Simulation summary

orthorhombic SrNbO3(001), 8.5 Å thick film
functional: r2SCAN+D3(BJ)-ATM
E_surf: 1.60 J/m²

molybdenum nitride trichloride (P-1, triclinic), sheet, 2L
functional: rVV10
conduction band minimum below the vacuum level: 6.15 eV

Ni8Sb (I4/mmm, tetragonal)
functional: HSE06
DOS near E_F (about ±0.4 eV): 0.378 states/eV per atom
spin polarisation in the vicinity of the Fermi level: -29.47 %
largest local magnetic moment (spin contribution): 0.697 μ_B

SnMoS2Se2 (P1, triclinic), phosphorus dopant on a sulfur site (P_S) (site 1 of 4), 1 of 12 replaced
functional: PET-OMat-S (machine-learned potential)
remark: doubtful: it includes the strain energy of another functional's geometry
substitutional energy: 0.44 eV

CsPtF6(11-20) (R-3m, rhombohedral), 4.0 Å thick film
functional: HSE06
calculated VBM–CBM gap: 0.00 eV

Na2Te3Mo3O16 (C2, monoclinic), neutral sodium self-interstitial (Na_i), simulation box of 24 atoms
functional: MN15
remark: doubtful
calculated maximum gap around the Fermi energy: 3.530 eV
experiment: undoped Na2Te3Mo3O16 (C2): band gap = 2.95 eV

YScIrZn(110) (F-43m, cubic), 7.1 Å thick film
functional: PBEsol
work function Φ: 3.56 eV

Li2CdSiTe4 (I-42m, tetragonal)
functional: PET-OMAD-S (machine-learned potential)
bulk modulus K: 30 GPa

CdSiP2 (I-42d), Br substituting for P, 1 in 16
functional: PBEsol
substitutional energy: 1.32 eV

YScPt4Al2 (P-6m2, hexagonal)
functional: r2SCAN+SOC
DOS near E_F (about ±0.4 eV): 0.467 states/eV per atom

Nb2WS5Se (Cm, monoclinic)
functional: HISS
DOS near E_F (about ±0.4 eV): 0.454 states/eV per atom

GeSi5(10-11) (R32, rhombohedral), hydrogen-terminated film, 11.1 Å thick
functional: HSE06
ionization potential (IP): 5.02 eV

Mg2Cd3STe4 (Imm2)
functional: PBEsol+D3(BJ)
direction-averaged hole mass m_h (harmonic mean): 0.468 m_e

Rb2Na3Br5(010) (C2/m, monoclinic), 8.9 Å thick film
functional: HSE12s
ionization potential (IP): 6.43 eV

Zr3ZnO (Cmcm)
functional: SevenNet-0 (machine-learned potential)
ΔE_f: -1.07 eV per atom

RbTiSe2, (001) film, ~8 Å thick, indexed on the ordered crystal's axes, outermost Se replaced by S
functional: HISS
calculated VBM–CBM gap: 2.21 eV